First-principles data

compound; symmetry; case; method; result; measured
Lu₃Cu₃Sb₄; I4̄3d, cubic; -; HSE06; computed lowest direct bandgap 0.82 eV; -
Sb₂TeSe₂; R3̄m, rhombohedral; -; HSE06+D3; cell volume per atom 27 Å^3/atom; Sb2TeSe2 (R3m): volume = 28.79 Å³/atom (diffraction)
SeO₂; P4₁2₁2, tetragonal; -; r2SCAN+rVV10; "crystal density 4.41 g/cm^3; energy relative to competing phases 53 meV/atom; cohesion energy 3.50 eV per atom"; SeO2 (downeyite, P42/mbc): density = 4.161 g/cm³ (X-ray)
CaPtIr₂O₆; Cmmm, orthorhombic; -; r2SCAN; "crystal density 10.09 g/cm^3; energy relative to competing phases 17 meV/atom; cohesion energy 5.24 eV per atom; DOS at the Fermi level 0.41 per eV per atom"; -
RbTlAl2O4; Pmn21; -; Boltzmann equation in r2SCAN; "r2SCAN coherence fraction κC/(κP + κC) at room temperature 33 %; κL,max/κL,min at room temperature (r2SCAN, BTE) 1.55; lowest directional κL at room temperature (r2SCAN, phonon BTE) 1.73 W/(m K); mode-averaged phonon linewidth normalized by frequency at room temperature with the r2SCAN meta-GGA 7.3 %; κl,avg (300 K, phonon BTE, r2SCAN) 2.09 W/(m K)"; -
NiPtS₂; Pmna, orthorhombic; -; r2SCAN+rVV10; computed Eg 0.2 eV; -
beta-In2Se3; R-3m; -; HSE06; computed lowest direct bandgap 1.01 eV; smallest direct gap = 1.16 eV (β, in the basal plane, 300 K, optical absorption)
TlCuCdS₂; I4̄m2, tetragonal; -; r2SCAN; heat of formation -0.4 eV per atom; -
Zr8Tc; C2/m; (20-1) surface; r2SCAN; work function 3.4 eV; -
YTiTaO₆; P2/m, monoclinic; (021) surface; r2SCAN; surface energy per unit area 0.9 J/m²; -
SrLu₂O₄; Cmcm, orthorhombic; -; r2SCAN; "crystal density 8.45 g/cm^3; energy relative to competing phases 33 meV/atom; cohesion energy 6.72 eV per atom"; -
Pt₂SnBi; P6̄m2, hexagonal; -; phonons alone in r2SCAN, at 300 K; electron mean free path λ at room temperature (r2SCAN) 10.0 nm; -
Hf3GeO8; I-42m; -; r2SCAN; computed Eg 5.2 eV; -
AgBi₂Cu₃O₇; P2/m, monoclinic; -; r2SCAN; heat of formation -0.8 eV per atom; -
C15 Laves phase TaV₂; -; -; r2SCAN; bulk modulus B0 208 GPa; bulk modulus = 200 GPa (C15, at low temperatures)
Magnéli phase Ti₆O₁₁; P1̄, triclinic; -; r2SCAN+U; "crystal density 4.24 g/cm^3; energy relative to competing phases 4 meV/atom"; -